First-principles data

RS-DDH predicts that Al3PAs2 [#156] has a calculated band gap of 2.02 eV.

HSE06 predicts that Cu2Si [#189] (on the lattice of Pd2Si) has a density of states within about 0.2 eV of the Fermi level of 0.334 states/eV per atom.

LDA predicts that Li2AgAs [#194] has a volume of 16.0 Å³/atom.

PBEsol predicts that Cd3Se2Te [#119] has a volume of 30.2 Å³/atom.

MACE-MPA-0 (machine-learned potential) gives LaPt2AgSi2 [P-3m1] a volume of 18.9 Å³/atom.

HSE06 gives NaRh3B [P6/mmm] (remark: doubtful) a density of states within about 0.2 eV of the Fermi level of 0.593 states/eV per atom.

PBEsol+DMFT predicts that KNa3TiS4 [#215] has a calculated band gap of 2.87 eV.

PET-MAD-S 1.6 (machine-learned potential) predicts that Ba4AsP11 [#1] has a transverse speed of sound in a polycrystal of 2.339 km/s and an elastic Debye temperature of 262.8 K.

PET-OMat-S (machine-learned potential) gives CaMg2Ag2 [#139] (+2% biaxial strain in the (100) plane, other dimensions held) an energy relative to the unstrained cell of 5.191 meV/atom and a mean in-plane stress, positive in tension of 1.661 GPa.

PET-OMAD-S (machine-learned potential) gives B1 niobium carbide (+2% biaxial strain in the (110) plane, other dimensions held) an energy relative to the unstrained cell of 16.12 meV/atom and a mean in-plane stress, positive in tension of 11.41 GPa.

HSE06 predicts that MgPtCuSn [#216] has an elastic constant C44 of 69.05 GPa and a Poisson's ratio (Hill average) of 0.387.

WC predicts that La2LiZnSi2 [#187] has a density of states within about 0.2 eV of the Fermi level of 0.641 states/eV per atom.

r²SCAN gives Mg3ZnO4 [#65] a calculated smallest direct gap of 4.236 eV.

optPBE-vdW gives ZnCd3Te4 [#160] a calculated band gap of 0.46 eV.

rVV10 gives AlGa3S4F4 [#156] a hole mass (harmonic mean over directions) of 1.813 m_e, a shear modulus (Hill average) of 19.38 GPa, a Young's modulus (Hill average) of 49.62 GPa, an elastic constant C11 of 95.65 GPa, an elastic constant C12 of 32.94 GPa and an elastic constant C13 of 18.78 GPa.

SCAN gives TaAg2Ga3 [P4mm] a calculated band gap of 0.00 eV.

r²SCAN gives platinum [#166] a volume of 15.4 Å³/atom. In the lab, Pt (Fm-3m) shows a volume of 15.08 Å³/atom (diffraction).

HSE12 gives V4GaGeC2 [P-6m2] a bulk modulus of 209 GPa.

r²SCAN predicts that Mg3BeS2Se2 [#160] has a formation energy of -1.34 eV/atom.

PBEsol gives HfCoZn [#63] a lowest optical phonon at the zone centre (negative if imaginary) of 120.8 cm⁻¹.

PET-OMAD-S (machine-learned potential) predicts that indium arsenide [#136] (remark: without LO-TO splitting) has a highest zone-center phonon frequency of 229 cm-1. In the lab, InAs (F-43m) shows a highest zone-centre phonon of 215 cm⁻¹ (polycrystal, far-infrared reflectivity).

HSE06+BSE gives La2AlInO6 [#148] (remark: doubtful) a binding energy of the lowest direct exciton of 0.736 eV, an energy of the lowest bright exciton of 5.334 eV and a refractive index at 589 nm with excitons of 2.086.

PBEsol gives Ti2Sn [#194] (-1.5% biaxial strain in the (0001) plane) (remark: without LO-TO splitting) a highest zone-center phonon frequency of 285 cm-1.

r²SCAN predicts that Pd2Pt2Al [#12] (on the lattice of Ni2Pt2Al) has a lowest optical phonon at the zone centre (negative if imaginary) of 126.9 cm⁻¹.

LDA gives AgMg4Zn [#65] a density of states within about 0.4 eV of the Fermi level of 0.310 states/eV per atom.

r²SCAN predicts that CTiV [#156] (3 + 3 superlattice) has a density of states within about 0.4 eV of the Fermi level of 0.747 states/eV per atom.

r²SCAN gives Pb2SrHf2O7 [#139] (remark: without LO-TO splitting) a highest zone-center phonon frequency of 744 cm-1.

WC gives V2Ir3Sn [P4/mmm] a density of states within about 0.2 eV of the Fermi level of 0.908 states/eV per atom.

HSE06 predicts that Ti2P2TeSe [#44] has a volume of 17.3 Å³/atom.

MACE-MPA-0 (machine-learned potential) predicts that TiNb2Mo3 [#65] has a bulk modulus of 211 GPa.

r²SCAN gives SnGe3Si6 [#160] (+2.4% biaxial strain in the (0001) plane) a volume of 23.1 Å³/atom.

LDA predicts that ScNi2Si2 [#139] (remark: doubtful: it includes the strain energy of another functional's geometry) has a formation energy of -0.84 eV/atom.